Computed values

[r²SCAN] HgHF (P4/nmm): formation enthalpy = -0.40 eV/atom
[r²SCAN] MgGeAl2In2S8 (Cm): average volume per atom = 20.9 Å3/atom
[PBEsol] Ba2RuPbS6 (P4/mmm): formation enthalpy = -0.77 eV/atom
[PET-OMat-S (machine-learned potential)] WPt4Ir3 (I4/mmm): average volume per atom = 15.2 Å3/atom
[rVV10] C3H5NSe2 (P-1): formation enthalpy = -0.01 eV/atom
[MS-PBEl] ZrTa3Si2C6 (P3m1): formation enthalpy = 0.05 eV/atom
[HSE06+BSE] BaMgAg2Ta2O8 (P-3): exciton binding energy (lowest direct state) = 0.670 eV, BSE refractive index at 589 nm = 2.081
[HSEsol] UAl3 (Pm-3m) (remark: not the ground state): average volume per atom = 19.5 Å3/atom; vs measured: volume 19.23 Å³/atom (diffraction)
[LDA] LiSbS (P21/m): average volume per atom = 21.9 Å3/atom
[LDA] AlScPt2Ga2 (P-3m1) (remark: doubtful: it includes the strain energy of another functional's geometry): formation enthalpy = -0.84 eV/atom
[HSE06+D3] ScSb3Se4TeS (Pm), under an applied pressure of 3 GPa: average volume per atom = 25.1 Å3/atom
[M06-SX] NbAg3 (P4/nmm): theoretical band gap = 0.00 eV